Simulation summary

According to DFT (PBEsol), intermetallic MgHfNiZn (space group F-43m, cubic) (on the lattice of MgHfPtZn) has a wavenumber of the lowest-lying optical phonon at the Brillouin zone centre (negative if imaginary) of 92.28 cm^-1.

According to DFT (PBEsol), the scandium lead titanium oxide Sc2PbTiO6 (space group R3, rhombohedral) has a total (electronic + ionic) dielectric constant of 31.

According to DFT (PBEsol), the lithium iridium sulfide LiIrS2 (space group P-3m1, trigonal) has a wavenumber of the lowest-lying optical phonon at the Brillouin zone centre (negative if imaginary) of 174.4 cm^-1, an orientationally averaged electronic relative permittivity εr,∞ of 12.20 and a static refractive index n(0) averaged over directions of 3.492.

According to DFT (r2SCAN), As2 Au1 Ge1 (space group C2/m, monoclinic) (+3% biaxial strain in the (100) plane) has an atomic volume of 21 Å³ per atom.

At the DFT (PBEsol) level, As1 Ga1 In2 P2 (space group I-4m2, tetragonal) shows an atomic volume of 24 Å³ per atom.

According to MACE-MPA-0+D3(BJ) (machine-learned potential), Ac1 F2 I1 (space group P-3m1, trigonal) (-2.4% uniaxial strain along [1-100]) has an axial stress under uniaxial loading (tensile positive) of -2.441 GPa.

At the r2SCAN+D3(BJ) level, Cd1 N1 Se3 (space group R-3, rhombohedral) (remark: without LO-TO splitting) shows a highest-frequency Γ mode without LO–TO splitting of 676 cm^-1.

At the hybrid DFT (HSE06) level, Al2 Ga2 N5 Sb1 (space group R3m, rhombohedral) shows a formation energy of -0.5 eV per atom.

According to BEEF-vdW, the potassium yttrium indium chloride KYIn2Cl6 (space group R3, rhombohedral) has an atomic volume of 35 Å³ per atom.

According to r2SCAN+rVV10, ordered CdI0.5Cl1.5 (space group Cm, monoclinic) has a theoretical direct band gap of 2.812 eV.

According to hybrid DFT (HSE06), the silver mercury gallium telluride AgHg2GaTe4 (space group I-42m, tetragonal) has a formation energy of -0.3 eV per atom.

At the HISS level, intermetallic FeCoNi2 (space group P4/mmm, tetragonal) (remark: doubtful: it relaxed to a cell whose proportions differ from the given one's by over 8%) shows a theoretical E_gap of 0.0 eV.

According to mBJ, ordered ZnGeP0.5As1.5 (space group C2, monoclinic) has a hole effective mass mh* harmonically averaged over directions of 0.217 m_0.

According to DFT (PBEsol), Ag4SnSb (space group P4/mmm) has a wavenumber of the lowest-lying optical phonon at the Brillouin zone centre (negative if imaginary) of 47.94 cm^-1.

At the r2SCANh level, Cu1 Ga3 P2 Te2 (space group P-4m2, tetragonal) (on the lattice of CuGa3P2Se2) shows a theoretical E_gap of 1.0 eV.

At the hybrid DFT (HSE06) level, H4NF (space group P-43m) (remark: without LO-TO splitting) shows a highest-frequency Γ mode without LO–TO splitting of 3190 cm^-1. Experiment gives H4NF (P63mc) a highest zone-centre phonon of 2876 cm⁻¹ (powder, Raman spectroscopy).